antimony selenide iodide (space group Pnma); PBEsol+D3; computed band-gap energy 1.25 eV; vs observed: band gap 1.66 eV
AuIn3 (space group I4/mmm); RPBE+D3; computed band-gap energy 0.00 eV
4H-carborundum (space group P63mc), +2.4% biaxial strain parallel to (0001), zero out-of-plane strain; PBE; computed band-gap energy 2.11 eV; vs observed: unstrained SiC (4H polytype, P63mc): band gap 3.26 eV
tetragonal strontium tungsten oxide; HSE06; computed band-gap energy 5.86 eV
benitoite-type BaTiSi3O9; r2SCANh; computed band-gap energy 4.66 eV
Mg2ZnCd3SSe5 (space group P3m1); HSE06; computed band-gap energy 1.88 eV
InGaAl2P4 (space group R3m), -3% biaxial strain in the (0001) plane; HSE06; computed band-gap energy 1.48 eV
carbon, two-dimensional structure, in-plane strain: -1.5%, biaxial; PBE; computed band-gap energy 0.00 eV
NiCu7In4 (space group P-3m1), at 4 GPa; r²SCAN; computed band-gap energy 0.00 eV
GaAl3N4 (space group P3m1); GW (G₀W₀@PBE); computed band-gap energy 5.02 eV; vs observed: Al0.75Ga0.25N (alloy, wurtzite, P63mc): band gap 5.25 eV (film, 300 K, deep-UV photoluminescence)
TiW (space group Cmme); optB88-vdW; computed band-gap energy 0.00 eV
Mg2Pt (space group P6222), (10-10) plane strained biaxially by -2%; WC; computed band-gap energy 0.00 eV
BaSrZr2O6 (space group P4/mmm), (001) plane strained biaxially by -1.5%; PBE; computed band-gap energy 3.27 eV
LaYAl2O6 (space group I-42m), (001) plane strained biaxially by +3%; HSE06@PBE; computed band-gap energy 5.61 eV
Ruddlesden-Popper Ba2PbO4 (space group I4/mmm), +1.8% shear strain between [001] and [110]; PBE; computed band-gap energy 1.26 eV; vs observed: unstrained Ba2PbO4 (tetragonal, I4/mmm): band gap 1.7 eV (powder)
stannite Cu2HgSnSe4 (space group I-42m), +1.5% uniaxial strain along [001]; r2SCAN0; computed band-gap energy 1.14 eV; vs observed: unstrained Cu2HgSnSe4 (stannite, I-42m): band gap 0.17 eV (300 K, direct)
MnFeNi6 (space group P4/mmm), uniaxially strained by +1% along [001]; PBE; computed band-gap energy 0.00 eV
AuAg3 (space group Cmmm), sheared by +1.2% between the [010] and [100] axes; PBEsol; computed band-gap energy 0.00 eV
zinc tin nitride (space group Pmc21); HSE03; computed band-gap energy 1.10 eV
diopside (calcium magnesium disilicate); PBEsol; computed band-gap energy 5.32 eV
CdHgTe2 (space group P-4m2), -2% uniaxial strain along [100]; PBEsol; computed band-gap energy 0.00 eV
HfW (space group Pm-3m), (110) plane strained biaxially by +0.8%; LDA (VWN); computed band-gap energy 0.00 eV
cobalt dichloride, two-dimensional structure, in-plane strain: +2.4%, biaxial; HSE06; computed band-gap energy 4.24 eV
AgCuGa2O4 (space group P-6m2); r²SCAN; computed band-gap energy 0.68 eV
C40 chromium disilicide, uniaxially strained by -2.4% along [0001]; PBEsol; computed band-gap energy 0.31 eV; vs observed: unstrained CrSi2 (P6222): band gap 0.3 eV (approximate)
beta-gallium(II) selenide, (0001) plane strained biaxially by +1.2%; PBEsol+D3(BJ); computed band-gap energy 0.44 eV; vs observed: unstrained GaSe (P63/mmc): band gap 2.0 eV
SnSi5 (space group I-4m2); GW (G₀W₀@PBE); computed band-gap energy 0.76 eV
CoMgV4O8 (space group F-43m), on the lattice of CoMgCr4O8; PBEsol; computed band-gap energy 0.00 eV
Cs4BiTaF12 (space group P-3m1); HSEsol; computed band-gap energy 4.38 eV
yttrium orthotantalate (space group P-4m2); r²SCAN; computed band-gap energy 2.86 eV; vs observed: YTaO4 (phase not stated): optical gap 5.0 eV (luminescence excitation spectrum)
CuRu2P2I2 (space group F-43m), uniaxial strain ∥ [111]: +1%, transverse dimensions constant; RPBE; computed band-gap energy 0.00 eV
InGa3Se3S (space group P3m1), (0001) plane strained biaxially by -2.4%; PBE+D3(BJ); computed band-gap energy 1.22 eV